First-principles data

H6 Pd1 Rb2 (Fm3̄m), +1.6% uniaxial strain parallel to [110]; DFT-r2SCAN; frequency of the lowest Γ-point optical mode (negative values denote imaginary frequencies) 74.26 cm^-1; mean clamped-ion dielectric constant 2.650; long-wavelength index of refraction (isotropic average) 1.628
O12 Ti6 W1 (R3̄); PET-OMat-S (machine-learned potential); frequency of the lowest Γ-point optical mode (negative values denote imaginary frequencies) 82.22 cm^-1
Mg1 Sc1 Si2 (P4/mmm); HISS; frequency of the lowest Γ-point optical mode (negative values denote imaginary frequencies) 147.2 cm^-1
ordered CeMnSi₀.₂₅Ge₀.₇₅ (I4mm), pressure: 15 GPa; DFT-PBEsol; frequency of the lowest Γ-point optical mode (negative values denote imaginary frequencies) 58.12 cm^-1
Ag1 Ni2 W1 (P4/mmm); DFT-PBEsol; frequency of the lowest Γ-point optical mode (negative values denote imaginary frequencies) 98.46 cm^-1; phonon-limited basal-plane resistivity at 300 K 9.350 uOhm cm; ρph(300 K) along c 10.58 uOhm cm; λep 0.263; electron mean free path at 300 K 10.11 nm
K1 Nb1 O6 Sc2 (R3), fixed KLu₂NbO₆ cell; DFT-r2SCAN; frequency of the lowest Γ-point optical mode (negative values denote imaginary frequencies) 93.71 cm^-1; mean clamped-ion dielectric constant 4.141; long-wavelength index of refraction (isotropic average) 2.035; linear birefringence (e-ray index minus o-ray index) -0.079
B1 Mg3 N3 (P4/mmm), +3.6% shear, axes [110] and [001]; DFT-r2SCAN; frequency of the lowest Γ-point optical mode (negative values denote imaginary frequencies) 155.3 cm^-1; average lattice thermal conductivity at 300 K 16.36 W/m-K; κph(300 K) perpendicular to the c axis 18.31 W/m-K; phonon thermal conductivity along the c-axis at 300 K 12.46 W/m-K; lattice thermal conductivity (κxx + κyy + κzz)/3 at 300 K with one isotope per element 16.88 W/m-K
ordered Ba₀.₇₅Sr₀.₂₅HfO₃ (Amm2), (001) in-plane biaxial strain of +3.6%, no out-of-plane cell relaxation; DFT-PBEsol; frequency of the lowest Γ-point optical mode (negative values denote imaginary frequencies) -44.30 cm^-1; mean clamped-ion dielectric constant 4.674; long-wavelength index of refraction (isotropic average) 2.162
infinite-layer SrCuO₂ (P4/mmm); HSEsol; frequency of the lowest Γ-point optical mode (negative values denote imaginary frequencies) 158.4 cm^-1
Nb1 S6 Ta2 W1 (R3); PET-OMAD-S (machine-learned potential); frequency of the lowest Γ-point optical mode (negative values denote imaginary frequencies) 107.1 cm^-1
Co2 Ir1 (P6̄m2); DFT-r2SCAN (remark: not the ground state; doubtful); frequency of the lowest Γ-point optical mode (negative values denote imaginary frequencies) 58.19 cm^-1
Al2 Cu1 Pd1 (Fm3̄m); AM05; frequency of the lowest Γ-point optical mode (negative values denote imaginary frequencies) 136.1 cm^-1
In2 Rb1 Se4 Tl1 (P6̄m2); PET-MAD-S 1.6 (machine-learned potential); frequency of the lowest Γ-point optical mode (negative values denote imaginary frequencies) 34.29 cm^-1
TiGe2 (P6222); DFT-PBEsol; frequency of the lowest Γ-point optical mode (negative values denote imaginary frequencies) 102.7 cm^-1
Zr2AuZn (Cmmm); DFT-HSE06; frequency of the lowest Γ-point optical mode (negative values denote imaginary frequencies) 83.83 cm^-1
Ge1 S1 Se1 Sr1 (P4/mmm); DFT-r2SCAN; frequency of the lowest Γ-point optical mode (negative values denote imaginary frequencies) -204.4 cm^-1
Cs2RbInF4 (P2/m); vdW-DF2; frequency of the lowest Γ-point optical mode (negative values denote imaginary frequencies) -55.80 cm^-1
As4 Be1 Cd1 Ge2 (I4̄), +1% uniaxial strain parallel to [001]; DFT-r2SCAN; frequency of the lowest Γ-point optical mode (negative values denote imaginary frequencies) 71.25 cm^-1
SrIrO6I (P312); DFT-PBEsol; frequency of the lowest Γ-point optical mode (negative values denote imaginary frequencies) 121.1 cm^-1
Al4 Co3 Rh1 (P4/mmm); PET-OMat-S (machine-learned potential); frequency of the lowest Γ-point optical mode (negative values denote imaginary frequencies) 111.9 cm^-1
rhombohedral MoS₂; r²SCAN+D3(BJ); frequency of the lowest Γ-point optical mode (negative values denote imaginary frequencies) 289.3 cm^-1; average lattice thermal conductivity at 300 K 67.61 W/m-K; κph(300 K) perpendicular to the c axis 99.55 W/m-K; lattice thermal conductivity (κxx + κyy + κzz)/3 at 300 K with one isotope per element 80.51 W/m-K; vs experiment: MoS2 (P63/mmc): thermal conductivity 52 W/(m K) (298 K, few-layer), thermal conductivity 105 W/(m K) (in the basal plane, 295 K, beam-offset time-domain thermoreflectance)
F6 N1 O2 V1 (Cmmm), pressure: 4 GPa; HSE06+D3(BJ); frequency of the lowest Γ-point optical mode (negative values denote imaginary frequencies) 10.83 cm^-1
Zr3C (Immm); MACE-MPA-0 (machine-learned potential); frequency of the lowest Γ-point optical mode (negative values denote imaginary frequencies) 109.4 cm^-1
C1 Si1 Sn1 (P3̄m1), -3% uniaxial strain parallel to [11̄00]; DFT-PBEsol; frequency of the lowest Γ-point optical mode (negative values denote imaginary frequencies) 68.44 cm^-1
Al1 Co2 Si1 (Fm3̄m); MACE-MPA-0 (machine-learned potential); frequency of the lowest Γ-point optical mode (negative values denote imaginary frequencies) 234.6 cm^-1
Ba3 Mg1 O1 (Pm3̄m), -2% biaxial strain parallel to (001); DFT-r2SCAN; frequency of the lowest Γ-point optical mode (negative values denote imaginary frequencies) -66.34 cm^-1
Ga1 Pd2 Pt1 (P4/mmm); DFT-HSE06; frequency of the lowest Γ-point optical mode (negative values denote imaginary frequencies) 96.16 cm^-1
Na2PtI6 (R-3), -1.5% uniaxial strain along [11-20]; rVV10; frequency of the lowest Γ-point optical mode (negative values denote imaginary frequencies) 35.65 cm^-1
AgAuN4Te2 (P-1), +1.5% uniaxial strain along [010]; rVV10; frequency of the lowest Γ-point optical mode (negative values denote imaginary frequencies) 41.14 cm^-1
Fe3 Ge1 (Pm3̄m), (001) in-plane biaxial strain of +1.6%, no out-of-plane cell relaxation; DFT-r2SCAN; frequency of the lowest Γ-point optical mode (negative values denote imaginary frequencies) 182.3 cm^-1
ordered Cd₀.₅Hg₀.₅Se (Cm), +1.5% biaxial strain parallel to (001); PET-MAD-S 1.6+D3(BJ) (machine-learned potential); frequency of the lowest Γ-point optical mode (negative values denote imaginary frequencies) 10.99 cm^-1
RbGe (P-62m); DFT-PBEsol; frequency of the lowest Γ-point optical mode (negative values denote imaginary frequencies) 20.11 cm^-1